compound	symmetry	system	theory	remark	result	expt.
LiLa2ReO6	P21/c	(010) surface, 5.7 Å film	r2SCAN+rVV10	-	maximum site-projected spin moment 0.000 μ_B	-
triclinic ZnVO3(001) slab	P-1	5.0 Å thick film	r2SCAN	-	maximum site-projected spin moment 0.786 μ_B	-
tetragonal Mn2Ge(100) slab	I4/mmm	8.8 Å thick film	HSE06	doubtful: the result may have an error that comes from the set-up or the analysis	maximum site-projected spin moment 4.345 μ_B	-
monoclinic ordered Hf0.75Ti0.25Br2.5I0.5	Cm	-	r2SCAN	-	maximum site-projected spin moment 1.476 μ_B	-
Sr3V2O5H2	Immm	-	HSE06	not the ground state	maximum site-projected spin moment 1.486 μ_B	-
monoclinic nickel(II) tungstate (NiWO4)	P2/c	-	GAM	not the ground state	maximum site-projected spin moment 1.548 μ_B	ordered moment = 2.25 μB (for Ni, by neutron diffraction, on a single crystal)
O'3-NaNiO2	C2/m	(100) surface, 5.0 Å film	LDA	-	maximum site-projected spin moment 0.603 μ_B	-
cubic BaSrUCoO6	F-43m	-	r2SCAN	-	maximum site-projected spin moment 2.556 μ_B	-
CrTi2NbN4	R3m	neutral N vacancy (next to 6 Ti), 32-atom cell	HSE06	-	maximum site-projected spin moment 2.575 μ_B	-
monoclinic SrV3O8(110) slab	C2/m	9.3 Å thick film	PBEsol	-	maximum site-projected spin moment 0.562 μ_B	-
monoclinic CaMnGe2O7	C2	-	r2SCAN	-	maximum site-projected spin moment 2.617 μ_B	-
CrAsSe	P213	-	HSE06	-	maximum site-projected spin moment 3.097 μ_B	-
cesium silver iron chloride double perovskite(110) slab	-	14.3 Å thick film	EV93	not the ground state	maximum site-projected spin moment 3.901 μ_B	-
rhombohedral BFO	R3c	-	r2SCAN	-	maximum site-projected spin moment 3.956 μ_B	ordered moment = 3.7 μB (perovskite, for Fe, neutron diffraction)
rhombohedral Na2UI6	R-3	-	LDA+U	doubtful: the run may have ended in a false, metastable or unconverged electronic or spin state	maximum site-projected spin moment 2.311 μ_B	-
monoclinic Rb2NaMnO4(010) slab	P2_1/m	11.9 Å thick film	r2SCAN	-	maximum site-projected spin moment 1.548 μ_B	-
β-lithium orthotantalate	-	Ru replacing Ta, 1/4 substitution	r2SCAN	doubtful: differences from other cells or methods may come from unequal k-meshes, smearings or other settings	maximum site-projected spin moment 1.682 μ_B	-
orthorhombic EuFeO3(100) slab	Pnma	5.3 Å thick film	HISS	not the ground state	maximum site-projected spin moment 5.986 μ_B	-
monoclinic Rb2CaBr4	C2/m	S replacing Br (next to 2 Ca), 1/20 substitution	r2SCAN	doubtful: two programs disagree under PBEsol	maximum site-projected spin moment 0.747 μ_B	-
tetragonal MnNi2Zn	I4/mmm	-	HSE06	-	maximum site-projected spin moment 3.960 μ_B	-
monoclinic CuI2O6	P2_1/m	-	LDA	-	maximum site-projected spin moment 0.001 μ_B	-
tetragonal Rb2NaMnF6	I4/mmm	-	r2SCAN+rVV10	-	maximum site-projected spin moment 3.431 μ_B	-
Ta2WMoS8	P3m1	V substituting for Ta (site 1 of 2), 1 in 6	HSE06	-	maximum site-projected spin moment 1.673 μ_B	-
Mg2InCr3S8	R-3m	-	PBEsol	not the ground state	maximum site-projected spin moment 2.778 μ_B	-
orthorhombic LiGdO2(001) slab	Pnma	7.9 Å thick film	r2SCAN	-	maximum site-projected spin moment 6.757 μ_B	-
trigonal Ba3MnSn2O9	P-3m1	-	SOGGA	-	maximum site-projected spin moment 2.690 μ_B	-
triclinic copper(II) tantalate (CuTa2O6)	P-1	(100) facet, 7.3 Å thick film	HSE06	not the ground state	maximum site-projected spin moment 0.769 μ_B	-
RbCdCrCl6	P312	-	vdW-DF-C09	-	maximum site-projected spin moment 2.801 μ_B	-
trigonal IrNi3Cu2	P-3m1	-	HSE06	doubtful	maximum site-projected spin moment 1.176 μ_B	-
cubic CoNiZnGe(110) slab	F-43m	6.0 Å thick film	BEEF-vdW	-	maximum site-projected spin moment 0.001 μ_B	-
cubic cesium hexabromouranate(IV) (Cs2UBr6)	Fm-3m	-	PBEsol	-	maximum site-projected spin moment 1.929 μ_B	-
SrFeRuO6	P312	-	PBEsol+U+SOC	-	maximum site-projected spin moment 3.301 μ_B; largest magnitude of the atomic orbital moment μL 0.026 μ_B	-